First-principles data

| Compound | Symmetry | System | Method | Remark | Result | experiment |
|---|---|---|---|---|---|---|
| Rb4H4TeSSe2 | Cm, #8 | - | HSE12s | without LO-TO splitting | ω_max(Γ) 2701 cm-1 | - |
| HgZn3Se2Te2 | P3m1, #156 | - | PET-MAD-S 1.6 (machine-learned potential) | - | atomic volume 27.2 A^3/atom | - |
| W5MoSi2 | P-4m2, #115 | - | DFT-HSE06 | doubtful: it includes the strain energy of another functional's geometry | ΔHf -0.09 eV atom⁻¹ | - |
| MgZr4Cu | P4/mmm, #123 | - | r²SCAN+SOC | - | atomic volume 21.3 A^3/atom | - |
| La2CdO2 | I4/mmm, #139 | - | vdW-DF3-opt1 | - | density of electronic states g(E) within roughly 0.2 eV on either side of the Fermi level 0.606 states/eV per atom | - |
| Sr2RuH6 | Fm-3m | - | DFT-r2SCAN | - | CBM effective mass 0.71 m_0 | - |
| La4S2TeSeH4 | C2/m, #12 | +1.5% biaxial strain in the (010) plane | SevenNet-0 (machine-learned potential) | - | atomic volume 20.0 A^3/atom | - |
| AgSc2AsSe2 | I-4m2, #119 | +2% uniaxial strain along [100] | optB88-vdW | - | strain energy 0.801 meV atom⁻¹; σ (uniaxial, tension positive) 0.467 GPa | - |
| InGaN2 | P3m1 | -3% uniaxial strain along [0001] | r²SCANh | - | calculated direct gap Eg,dir 1.518 eV; strain energy 10.53 meV atom⁻¹; σ (uniaxial, tension positive) -8.066 GPa | In0.5Ga0.5N (alloy, wurtzite, P63mc): band gap 1.75 eV (film, 295 K, optical absorption) |
| Cs2AuBi | Cmcm, #63 | - | DFT-r2SCAN | - | atomic volume 44.6 A^3/atom | - |
| Rb4SSe | P4/mmm, #123 | - | PET-MAD-S 1.6 (machine-learned potential) | - | ΔHf -1.25 eV atom⁻¹ | - |
| Pt2AgB | R3m | - | vdW-DF3-opt2 | - | density of electronic states g(E) within roughly 0.2 eV on either side of the Fermi level 0.241 states/eV per atom; mean Fermi speed 6.910 10⁵ m/s | - |
| Ga3PAs2 | P3m1 | +1.5% uniaxial strain along [0001], other dimensions held | MS2 | - | strain energy 2.474 meV atom⁻¹; σ (uniaxial, tension positive) 2.339 GPa | - |
| MgSm3Y2 | P4/mmm, #123 | - | SevenNet-l3i5 (machine-learned potential) | - | C44 20.10 GPa; Poisson's ratio νH in the Hill approximation 0.351; aggregate compressional wave velocity VP 3.195 km/s; polycrystalline transverse sound velocity 1.530 km/s; ΘD (elastic) 162.2 K | - |
| hexagonal-diamond Ge | P63/mmc | +1.2% biaxial strain in the (11-20) plane | rSCAN | - | calculated VBM–CBM gap 0.00 eV | - |
| Cd2Mg4SOTe4 | C2, #5 | - | DFT (LDA) | doubtful: it includes the strain energy of another functional's geometry | ΔHf -0.91 eV atom⁻¹ | - |
| SrCd5 | P6/mmm | - | DFT (LDA) | - | atomic volume 22.5 A^3/atom | - |
| BaCa4Cd | P4/mmm | +3% biaxial strain in the (001) plane | AM05 | - | density of electronic states g(E) within roughly 0.2 eV on either side of the Fermi level 1.004 states/eV per atom; average in-plane stress (tensile positive) 0.642 GPa | - |
| K3ClI2 | P-3m1, #164 | - | DFT-r2SCAN | - | ΔHf -1.94 eV atom⁻¹ | - |
| chalcopyrite zinc germanium arsenide | - | +3.6% biaxial strain in the (110) plane | DFT-r2SCAN | - | lowest q = 0 optical phonon frequency ν_opt (minus sign if imaginary) 77.10 cm-1 | - |
| SrCuCl4 | I4/mcm | - | DFT-PBEsol | not the ground state | ΔHf -1.52 eV atom⁻¹ | - |
| Y2In2Se3S3 | P1 | - | r²SCAN+D3(BJ) | - | mean high-frequency relative permittivity 7.434; polarization-averaged long-wavelength refractive index 2.727 | - |
| MgHgTh2N4 | Pmm2 | - | MACE-MPA-0 (machine-learned potential) | - | lowest q = 0 optical phonon frequency ν_opt (minus sign if imaginary) -39.61 cm-1 | - |
| Rb2AsAgCl6 | Fm-3m | on the lattice of Rb2ScAgCl6 | DFT-PBEsol | - | calculated direct gap Eg,dir 2.238 eV | - |